Computed values

In$_4$N$_3$As (P3m1), (11$\bar{2}$0) slab, 5.5 Å film by HISS -> E$_{vac}$ − E$_{CBM}$ 4.38 eV
Sr3V2O8 (R-3m) by DFT (PBEsol) -> volume 13.8 Å^3/atom; vs lab value: volume 14.10 Å³/atom (diffraction)
Mo$_2$Sn$_2$S$_7$Te (Cm) by GAM -> D(E) averaged from about 0.4 eV below to about 0.4 eV above E$_F$ 0.430 states/eV per atom
MgAgCu (P4/nmm), (001) surface, 10.0 Å film by HSE06 hybrid DFT (remark: doubtful) -> WF 3.92 eV